First-principles data

As measured, unstrained HfS2 (P-3m1) has a band gap of 2.06 eV (20 K, transmittance and thermoreflectance).
Q: What does GW (G0W0@PBE) give for 1T-HfS2 (under biaxial strain of -1.2% in the (0001) plane)?
A: The calculated bandgap energy is 1.8 eV.

Task: estimate the mBJ result for lithium tin oxide (Li2SnO2) in P-3m1, trigonal.
Answer: conduction-band effective mass 0.60 mₑ

Q: What does DFT (PBE) give for TiNbO4 in Imm2?
A: The magnetic moment per atom is 0.1 μ_B/atom.

In experiments on NiSr2TeO6 (monoclinic distorted perovskite, C2/m), the density is 6.15 g/cm³ (X-ray density, X-ray diffraction).
Q: What does DFT (PBE) give for NiSr2TeO6 in P4/mbm, tetragonal?
A: The ρ is 5.822 g/cm³, the mean nearest-neighbor separation is 2.080 angstrom, the a is 5.445 angstrom and the length of lattice vector c is 8.801 angstrom.

Q: What does DFT (r2SCAN) give for an isolated sheet of Sn5S9Se (in-plane strain: +3%, biaxial) (remark: doubtful)?
A: The IP is 6.9 eV.

Task: estimate the hybrid DFT (HSE06) result for double perovskite TiLa2MgO6.
Answer: calculated bandgap energy 4.9 eV

Task: estimate the r2SCAN+D3(BJ) result for GeHg2SnO5 in P3m1, trigonal.
Answer: a 3.054 angstrom, length of lattice vector c 16.17 angstrom, ρ 8.550 g/cm³ and mean nearest-neighbor separation 2.148 angstrom

Task: estimate the DFT (r2SCAN) result for intermetallic Fe3CoPtNi in P3m1, trigonal.
Answer: magnetic moment per atom 1.8 μ_B/atom

Q: What does MACE-MPA-0 (machine-learned potential) give for intermetallic CoPtCu2 in P4mm, tetragonal?
A: The formation enthalpy is 0.0 eV atom⁻¹.

Q: What does DFT (PBEsol) give for Li2HCl in R-3m, rhombohedral (+3% strain along [1-100], no Poisson relaxation)?
A: The strain energy Es is 2.260 meV/atom and the uniaxial normal stress (compression negative) is 1.827 GPa.

Q: What does vdW-DF-cx give for Mo2AuGa in P4/mmm?
A: The density of states within about 0.2 eV of the Fermi energy is 0.631 states/eV per atom and the average electron speed at the Fermi level is 4.072 10⁵ m/s.

Q: What does DFT (PBEsol) give for indium sodium oxide (In3Na5O4) in I4/mmm, tetragonal?
A: The formation enthalpy is -0.9 eV atom⁻¹.

Task: estimate the HSE06@PBE result for GeSi2O6 in C222, orthorhombic.
Answer: calculated bandgap energy 6.4 eV

Task: estimate the hybrid DFT (HSE06) result for an isolated sheet of BiSbTe3 (in-plane strain: +3%, biaxial) (remark: doubtful).
Answer: IP 5.6 eV

Q: What does DFT (PBE) give for Cu2GeO2 in C2/c, monoclinic?
A: The volume per atom is 14 A^3/atom.

Q: What does PW91 give for lithium indium hafnium oxide (LiInHf2O6) in Pmm2, orthorhombic?
A: The calculated minimum direct energy gap is 2.151 eV.

In the lab, TiRuP (ordered Fe2P type, P-62m) at ambient pressure shows a = 6.325, c = 3.542 Å.
Q: What does DFT (PBEsol) give for titanium ruthenium phosphide (TiRuP) in P-62m, hexagonal (P = 2 GPa)?
A: The a is 6.191 angstrom, the length of lattice vector c is 3.618 angstrom, the ρ is 7.463 g/cm³, the mean nearest-neighbor separation is 2.436 angstrom and the mean bond length between the P site and its 9 nearest neighbours is 2.494 angstrom.

Q: What does DFT (PBE) give for intermetallic CaCu5 in P6/mmm, hexagonal (under biaxial strain of +1% in the (11-20) plane, other dimensions fixed)?
A: The density of states within about 0.2 eV of the Fermi energy is 0.424 states/eV per atom.

Experiment gives unstrained SnO2 (rutile, P42/mnm) a highest zone-centre phonon of 779.2 cm⁻¹ (powder, Raman).
Task: estimate the rigid-ion Morse (force field) result for rutile SnO2 in P42/mnm (+1% biaxial strain in the (001) plane) (remark: without LO-TO splitting).
Answer: ω_max(Γ) 835 cm⁻¹

Task: estimate the DFT (PBE) result for gold bismuth zirconium oxide (AuBiZr2O6) in P4/mmm, tetragonal (P = 6 GPa).
Answer: calculated bandgap energy 0.0 eV

Task: estimate the PBE0@PBE result for tin silicide (SnSi5) in Imm2, orthorhombic (P = 1.5 GPa).
Answer: calculated minimum direct energy gap 1.742 eV

Q: What does RPBE give for Al2In4P3As3 in P3m1, trigonal?
A: The calculated minimum direct energy gap is 0.622 eV.

Task: estimate the DFT (PBEsol) result for Ba2TiPbO6 in P4/mmm.
Answer: conduction-band effective mass 0.30 mₑ

Q: What does RPBE+D3 give for SnGeSi2O8 in Cmmm (-1.6% biaxial strain in the (001) plane)?
A: The directional harmonic mean hole mass ⟨1/mh*⟩⁻¹ is 1.367 mₑ.